DFT results

At the r²SCAN level, rhombohedral AgPS2 (space group R-3) shows a cell volume per atom of 21 Å³/atom.
According to r²SCAN, tetragonal HfPt5Si (space group P4/mmm) has a cell volume per atom of 16 Å³/atom.
According to r²SCAN, hexagonal Zr6GeBi2 (space group P-62m) has a cell volume per atom of 23 Å³/atom.
According to r²SCAN, tetragonal Mn5Co4Ru (space group P4/mmm) has a cell volume per atom of 12 Å³/atom.
At the r²SCAN level, orthorhombic La2AlSn (space group Amm2) shows a cell volume per atom of 31 Å³/atom.
According to r2SCAN+rVV10, monoclinic Rb2PmBiS4 (space group P2/m) has a cell volume per atom of 28 Å³/atom.
According to r²SCAN, AgAl2OCl5 (space group Pbca) has a cell volume per atom of 25 Å³/atom. When it is measured, the volume is 24.83 Å³/atom (diffraction).
At the r²SCAN level, monoclinic Sc4FeSb (space group C2/c) shows a cell volume per atom of 22 Å³/atom.
At the r²SCAN level, rhombohedral Y2SeS (space group R-3m) shows a cell volume per atom of 23 Å³/atom.
According to r²SCAN, tetragonal BaPtSn2Ge (space group I4mm) has a cell volume per atom of 25 Å³/atom.
At the r²SCAN level, hexagonal Ba3Sr3Ag2Au (space group P-62m) shows a cell volume per atom of 39 Å³/atom.
At the r²SCAN level, rhombohedral CaSc2PaS6 (space group R3) shows a cell volume per atom of 24 Å³/atom.
According to r2SCAN+rVV10, Nb2VTe2Se4 (space group P3m1) has a cell volume per atom of 24 Å³/atom.
At the r²SCAN level, tetragonal Ni3AuGa2 (space group P4/mmm) shows a cell volume per atom of 13 Å³/atom.
According to r²SCAN, tetragonal Pd9Zn2Sb (space group P4/mmm) has a cell volume per atom of 15 Å³/atom.
At the r²SCAN level, LaAg9Zn3 (space group C2/m) shows a cell volume per atom of 18 Å³/atom.
According to r²SCAN, orthorhombic CsOsTaO6 (space group Imma) has a cell volume per atom of 15 Å³/atom.
According to r2SCAN+rVV10, Rb2DyYTe4 (space group P2/m) has a cell volume per atom of 37 Å³/atom.
At the r²SCAN level, orthorhombic MgTaB4 (space group Immm) shows a cell volume per atom of 9 Å³/atom.
At the r²SCAN level, hexagonal Zr2MnFe3 (space group P63/mmc) shows a cell volume per atom of 15 Å³/atom.
At the r2SCAN+rVV10 level, monoclinic K2BaZn2S4 (space group C2/m) shows a cell volume per atom of 27 Å³/atom.
According to r2SCAN+rVV10, CsEuHgTe3 (space group Cmcm) has a cell volume per atom of 38 Å³/atom.
At the r²SCAN level, cubic SrCaZnIn (space group F-43m) shows a cell volume per atom of 29 Å³/atom.
At the r2SCAN+rVV10 level, monoclinic C5H8Cl3MnNO (space group P21/c) shows a cell volume per atom of 12 Å³/atom. When it is measured, the volume is 12.60 Å³/atom (153 K, diffraction).
At the r²SCAN level, Cs2NiH4 (space group I4/mmm) shows a cell volume per atom of 23 Å³/atom.
According to r2SCAN+U+rVV10, triclinic (NH4)2Co[B6O7(OH)6]2·4H2O (space group P-1) has a cell volume per atom of 8 Å³/atom.
At the r²SCAN level, orthorhombic La5YGa6 (space group Cmmm) shows a cell volume per atom of 26 Å³/atom.
According to r²SCAN, orthorhombic Mg2Ag7InSb2 (space group Cmmm) has a cell volume per atom of 20 Å³/atom.
At the r²SCAN level, tetragonal SrTaIr (space group P4/nmm) shows a cell volume per atom of 26 Å³/atom.
According to r²SCAN, K3Cu2MgCl9 (space group P-3m1) has a cell volume per atom of 23 Å³/atom.
According to r²SCAN, tetragonal Fe2CoGaN (space group P4/mmm) has a cell volume per atom of 11 Å³/atom.
According to r2SCAN+U, rhombohedral Mn3Nb(PO4)6 (space group R3) has a cell volume per atom of 12 Å³/atom.